First-principles data

InGaSe3, 2D sheet
functional: GGA-PBE
cell parameter a: 3.986 Å
nearest-neighbor distance averaged over all atoms: 2.523 Å
z_max − z_min of the atomic positions: 6.531 Å

HfCo2P12 (C2/c)
functional: GGA-PBE
cell parameter a: 16.71 Å
unit-cell parameter b: 5.752 Å
c lattice constant: 10.84 Å
interaxial angle β in the conventional cell: 117.7 °

GaVS4 (Cmcm)
functional: GGA-PBEsol
cell parameter a: 6.830 Å
unit-cell parameter b: 10.01 Å
c lattice constant: 7.095 Å
mass per unit volume: 3.407 g/cm^3
nearest-neighbor distance averaged over all atoms: 2.180 Å
shortest V–X distance (X in the first shell): 2.074 Å

Hf3Nb3C4 (P3m1), at 8 GPa
functional: r²SCAN
cell parameter a: 3.169 Å
c lattice constant: 15.62 Å
mass per unit volume: 10.54 g/cm^3
nearest-neighbor distance averaged over all atoms: 2.187 Å
shortest Nb–X distance (X in the first shell): 2.150 Å
longest center-to-vertex distance in the Nb coordination polyhedron: 2.156 Å

Mn2AlO4 (Imma), +1.5% equibiaxial strain in (001)
functional: GGA-PBE
cell parameter a: 6.162 Å
unit-cell parameter b: 6.162 Å
c lattice constant: 7.953 Å
mass per unit volume: 4.418 g/cm^3
nearest-neighbor distance averaged over all atoms: 1.869 Å
shortest Mn–X distance (X in the first shell): 1.986 Å

CoAg3Cu2 (P4mm)
functional: GGA-PBE
cell parameter a: 2.807 Å
c lattice constant: 11.23 Å
mass per unit volume: 9.562 g/cm^3
nearest-neighbor distance averaged over all atoms: 2.632 Å
shortest Co–X distance (X in the first shell): 2.492 Å
longest center-to-vertex distance in the Co coordination polyhedron: 3.048 Å

Sr3NdV4O12 (Cm)
functional: PBE+U
cell parameter a: 7.933 Å
unit-cell parameter b: 7.778 Å
c lattice constant: 7.795 Å
interaxial angle β in the conventional cell: 90.20 °

KPb2PBr2 (P-6m2), at 2 GPa
functional: GGA-PBEsol
cell parameter a: 4.072 Å
c lattice constant: 11.93 Å
mass per unit volume: 6.243 g/cm^3
nearest-neighbor distance averaged over all atoms: 3.006 Å
mean bond length between the Br site and its 6 nearest neighbours: 3.184 Å

InGaAs2 (Cm)
functional: r²SCAN
cell parameter a: 21.67 Å
unit-cell parameter b: 4.168 Å
c lattice constant: 7.232 Å
mass per unit volume: 5.418 g/cm^3
nearest-neighbor distance averaged over all atoms: 2.502 Å

InBAl2As4 (Pm)
functional: LDA
cell parameter a: 5.581 Å
unit-cell parameter b: 3.851 Å
c lattice constant: 7.780 Å
mass per unit volume: 4.760 g/cm^3
nearest-neighbor distance averaged over all atoms: 2.279 Å
interaxial angle β in the conventional cell: 90.09 °

W2As3 (C2/m)
functional: GGA-PBEsol
cell parameter a: 13.31 Å
unit-cell parameter b: 3.260 Å
c lattice constant: 9.570 Å
mass per unit volume: 11.51 g/cm^3
nearest-neighbor distance averaged over all atoms: 2.517 Å
interaxial angle β in the conventional cell: 124.5 °
experimental value: a = 13.322, b = 3.277, c = 9.593 Å (295 K, powder XRD, on the paper's own axes)

Sn2GeSiO8 (Pmmm)
functional: r²SCAN
cell parameter a: 3.001 Å
unit-cell parameter b: 6.450 Å
c lattice constant: 6.474 Å
mass per unit volume: 6.176 g/cm^3
nearest-neighbor distance averaged over all atoms: 1.912 Å

InAlO3 (C2/m)
functional: GGA-PBEsol
cell parameter a: 11.22 Å
unit-cell parameter b: 3.058 Å
c lattice constant: 6.569 Å
mass per unit volume: 5.772 g/cm^3
nearest-neighbor distance averaged over all atoms: 1.931 Å
interaxial angle β in the conventional cell: 104.2 °

B11 TiCu
functional: GGA-PBEsol
cell parameter a: 3.077 Å
c lattice constant: 5.843 Å
mass per unit volume: 6.690 g/cm^3
nearest-neighbor distance averaged over all atoms: 2.566 Å
shortest Ti–X distance (X in the first shell): 2.606 Å
longest center-to-vertex distance in the Ti coordination polyhedron: 3.127 Å
experimental value: a = 3.13, c = 5.91 Å (γ, tetragonal, X-ray powder diffraction); TiCu (amorphous): density = 6.25 g/cm³

K2MnFeF6 (P21/m)
functional: PBE+U
cell parameter a: 5.933 Å
unit-cell parameter b: 8.486 Å
c lattice constant: 5.960 Å
interaxial angle β in the conventional cell: 91.00 °

Ba2MoCrO6 (I4/mmm)
functional: PBE+U
cell parameter a: 5.783 Å
c lattice constant: 7.984 Å

Zn3Se2S (Imm2)
functional: GGA-PBE
cell parameter a: 3.987 Å
unit-cell parameter b: 11.97 Å
c lattice constant: 5.635 Å
mass per unit volume: 4.769 g/cm^3
nearest-neighbor distance averaged over all atoms: 2.402 Å

Ni3In2Sb2 (C2/m), +1.5% equibiaxial strain in (001)
functional: r²SCAN
cell parameter a: 12.55 Å
unit-cell parameter b: 4.165 Å
c lattice constant: 5.009 Å
mass per unit volume: 8.406 g/cm^3
nearest-neighbor distance averaged over all atoms: 2.565 Å
shortest Ni–X distance (X in the first shell): 2.505 Å

TiSiC2 (R3m), under uniaxial strain of +2.4% in the [0001] direction
functional: GGA-PBEsol
cell parameter a: 3.153 Å
c lattice constant: 16.37 Å
mass per unit volume: 3.532 g/cm^3
nearest-neighbor distance averaged over all atoms: 1.940 Å
shortest Ti–X distance (X in the first shell): 1.998 Å
longest center-to-vertex distance in the Ti coordination polyhedron: 2.109 Å

CuGe2N3 (Cmc21), -1.6% equibiaxial strain in (001)
functional: GGA-PBE
cell parameter a: 9.460 Å
unit-cell parameter b: 5.465 Å
c lattice constant: 5.289 Å
mass per unit volume: 6.092 g/cm^3
nearest-neighbor distance averaged over all atoms: 1.885 Å
shortest Cu–X distance (X in the first shell): 2.022 Å

Cu2SiO4 (I41/amd)
functional: GGA-PBE
cell parameter a: 5.392 Å
c lattice constant: 11.12 Å
mass per unit volume: 4.502 g/cm^3
nearest-neighbor distance averaged over all atoms: 1.737 Å
shortest O–X distance (X in the first shell): 1.653 Å
longest center-to-vertex distance in the O coordination polyhedron: 1.653 Å

Y6Co5In2Ga15 (C2/m)
functional: GGA-PBE
cell parameter a: 15.63 Å
unit-cell parameter b: 4.238 Å
c lattice constant: 15.57 Å
interaxial angle β in the conventional cell: 102.8 °

Mg3ZnSn2O8 (R-3m), under uniaxial strain of +0.8% in the [0001] direction
functional: GGA-PBEsol
cell parameter a: 6.080 Å
c lattice constant: 14.95 Å
mass per unit volume: 5.241 g/cm^3
nearest-neighbor distance averaged over all atoms: 2.010 Å
shortest O–X distance (X in the first shell): 1.978 Å
longest center-to-vertex distance in the O coordination polyhedron: 2.103 Å

indium(III) nitride (F-43m), +1% equibiaxial strain in (111)
functional: GGA-PBE
cell parameter a: 5.062 Å
mass per unit volume: 6.598 g/cm^3
nearest-neighbor distance averaged over all atoms: 2.185 Å
shortest In–X distance (X in the first shell): 2.185 Å
longest center-to-vertex distance in the In coordination polyhedron: 2.194 Å
(111) out-of-plane strain: -0.625 %
experimental value: unstrained InN (cubic, F-43m): a = 4.98 Å (300 K), density = 6.97 g/cm³ (X-ray)

HfNF (F-43m), under uniaxial strain of -3.6% in the [111] direction
functional: GGA-PBEsol
cell parameter a: 5.117 Å
mass per unit volume: 10.50 g/cm^3
nearest-neighbor distance averaged over all atoms: 2.158 Å
shortest Hf–X distance (X in the first shell): 2.133 Å
longest center-to-vertex distance in the Hf coordination polyhedron: 2.243 Å
average Poisson strain: 1.500 %

4H-SiC (P63mc), +2.4% biaxial strain in the (0001) plane
functional: GGA-PBE
cell parameter a: 3.167 Å
c lattice constant: 10.08 Å
mass per unit volume: 3.041 g/cm^3
nearest-neighbor distance averaged over all atoms: 1.905 Å
shortest C–X distance (X in the first shell): 1.902 Å
longest center-to-vertex distance in the C coordination polyhedron: 1.931 Å
experimental value: unstrained SiC (4-layer polytype, P63mc): density = 3.21 g/cm³ (ceramic, sintered, mixed 4H/6H, powder with 0.6 wt% O); unstrained SiC (4H, P63mc): a = 3.081, c = 10.085 Å

rock-salt potassium iodide
functional: r²SCAN
cell parameter a: 7.095 Å
mass per unit volume: 3.087 g/cm^3
nearest-neighbor distance averaged over all atoms: 3.547 Å
shortest K–X distance (X in the first shell): 3.547 Å
longest center-to-vertex distance in the K coordination polyhedron: 3.547 Å
experimental value: a = 7.07 Å (298 K), density = 3.1257 g/cm³

ordered Ga0.75Al0.25N (Cm), under uniaxial strain of +1.2% in the [001] direction
functional: GGA-PBEsol
cell parameter a: 11.66 Å
unit-cell parameter b: 3.153 Å
c lattice constant: 5.542 Å
mass per unit volume: 5.412 g/cm^3
nearest-neighbor distance averaged over all atoms: 1.924 Å
shortest N–X distance (X in the first shell): 1.906 Å

Eu3AlP3 (Cmce)
functional: PBE+U
cell parameter a: 18.53 Å
unit-cell parameter b: 6.404 Å
c lattice constant: 12.31 Å

SrMgF4 (Cmc21), -2% biaxial strain in the (001) plane
functional: GGA-PBE
cell parameter a: 3.894 Å
unit-cell parameter b: 14.44 Å
c lattice constant: 5.814 Å
mass per unit volume: 3.817 g/cm^3
nearest-neighbor distance averaged over all atoms: 2.058 Å
shortest Sr–X distance (X in the first shell): 2.470 Å
experimental value: unstrained SrMgF4 (Cmcm): density = 3.9 g/cm³ (X-ray density, X-ray powder diffraction)

double perovskite MgLa2TiO6, +3% equibiaxial strain in (001)
functional: GGA-PBE
cell parameter a: 5.747 Å
unit-cell parameter b: 5.822 Å
c lattice constant: 9.644 Å
mass per unit volume: 5.713 g/cm^3
nearest-neighbor distance averaged over all atoms: 2.092 Å
shortest Ti–X distance (X in the first shell): 1.965 Å
experimental value: MgLa2TiO6 (P21/c): a = 5.564 Å (powder XRD, on the paper's own axes)

BaSrOSe (P4/mmm), at 2 GPa
functional: GGA-PBE
cell parameter a: 4.131 Å
c lattice constant: 6.211 Å
mass per unit volume: 5.013 g/cm^3
nearest-neighbor distance averaged over all atoms: 2.921 Å
shortest O–X distance (X in the first shell): 2.921 Å
longest center-to-vertex distance in the O coordination polyhedron: 3.106 Å